Calculated properties

PdMoO₄ (C2/c) by r2SCAN+U => modulus of rigidity 15 GPa, Young's modulus (Y) 35 GPa
Cs₂Na₁₀Pt₁₄Cu₈Zn (C2/m) by r2SCAN => modulus of rigidity 27 GPa, Young's modulus (Y) 67 GPa
MgZn₃Se₄ (P-43m) by r2SCAN+rVV10 => modulus of rigidity 25 GPa, Young's modulus (Y) 67 GPa
PbZrO₃ (R-3) by r2SCAN => modulus of rigidity 23 GPa, Young's modulus (Y) 57 GPa
Cu₂HgAl₂Te₅ (C222) by r2SCAN+rVV10 => modulus of rigidity 23 GPa, Young's modulus (Y) 60 GPa
MnFe₂HfSb(PO₄)₆ (P1) by r2SCAN+U => modulus of rigidity 37 GPa, Young's modulus (Y) 99 GPa
Mg₃ZnIn₈S₁₆ (P2/m) by r2SCAN+rVV10 => modulus of rigidity 28 GPa, Young's modulus (Y) 76 GPa
FeNiPt (Pnma) by r2SCAN => modulus of rigidity 82 GPa, Young's modulus (Y) 218 GPa
Ni3Sb (Pmmn) by r2SCAN => modulus of rigidity 58 GPa, Young's modulus (Y) 157 GPa
Zr₂Ni₂Cu₅ (C2/m) by r2SCAN => modulus of rigidity 67 GPa, Young's modulus (Y) 176 GPa
Hf₃GeO₈ (I-42m) by r2SCAN => modulus of rigidity 54 GPa, Young's modulus (Y) 149 GPa
TlCrReO₈ (P-3) by r2SCAN+rVV10 => modulus of rigidity 11 GPa, Young's modulus (Y) 28 GPa
GaVO₄ (P4₂/nmc) by r2SCAN => modulus of rigidity 53 GPa, Young's modulus (Y) 144 GPa
Co₃NiSi₈ (I4/mmm) by r2SCAN => modulus of rigidity 85 GPa, Young's modulus (Y) 223 GPa
Mg₅Ni₂ZnSb₂Te₄ (R3m) by r2SCAN+rVV10 => modulus of rigidity 32 GPa, Young's modulus (Y) 83 GPa
Mo₂GaB₂ (Cmmm) by r2SCAN => modulus of rigidity 92 GPa, Young's modulus (Y) 247 GPa
Pd₂Pt₃Hg₂Bi₄ (R-3m) by r2SCAN => modulus of rigidity 22 GPa, Young's modulus (Y) 61 GPa
W2Te2SeS (P-1) by r2SCAN+rVV10 => modulus of rigidity 32 GPa, Young's modulus (Y) 79 GPa
NdAgTi₂O₆ (Pmc2₁) by r2SCAN => modulus of rigidity 70 GPa, Young's modulus (Y) 184 GPa
MgAs (Pbca) by r2SCAN => modulus of rigidity 27 GPa, Young's modulus (Y) 70 GPa
Hf8Si8PS7 (P4mm) by r2SCAN => modulus of rigidity 102 GPa, Young's modulus (Y) 246 GPa
Mg₄Te₃Se (P-4m2) by r2SCAN+rVV10 => modulus of rigidity 14 GPa, Young's modulus (Y) 37 GPa
Ni₃₇Os₂O₄₀ (P1) by r2SCAN+U => modulus of rigidity 93 GPa, Young's modulus (Y) 242 GPa
MgSiN₂ (R-3m) by r2SCAN => modulus of rigidity 207 GPa, Young's modulus (Y) 484 GPa; vs observed: MgSiN2 (Pna21): shear modulus 113 GPa (powder), Young's modulus 281 GPa (powder)
Cu₆AuO₈ (P2/m) by r2SCAN => modulus of rigidity 25 GPa, Young's modulus (Y) 70 GPa
AlHfTaO₆ (Pbcn) by r2SCAN => modulus of rigidity 132 GPa, Young's modulus (Y) 337 GPa
Sc₄HfN₅ (Immm) by r2SCAN => modulus of rigidity 179 GPa, Young's modulus (Y) 424 GPa
NaTaW₃S₈ (P6₃/mmc) by r2SCAN => modulus of rigidity 29 GPa, Young's modulus (Y) 72 GPa
Ru2B (P-6m2) by r2SCAN => modulus of rigidity 163 GPa, Young's modulus (Y) 418 GPa
Co₂Ni₅In (I4/mmm) by r2SCAN => modulus of rigidity 83 GPa, Young's modulus (Y) 216 GPa
CaMnCrO₄ (Pc) by r2SCAN+U => modulus of rigidity 92 GPa, Young's modulus (Y) 234 GPa
Pb₁₂O₁₇ (P1) by r2SCAN => modulus of rigidity 14 GPa, Young's modulus (Y) 38 GPa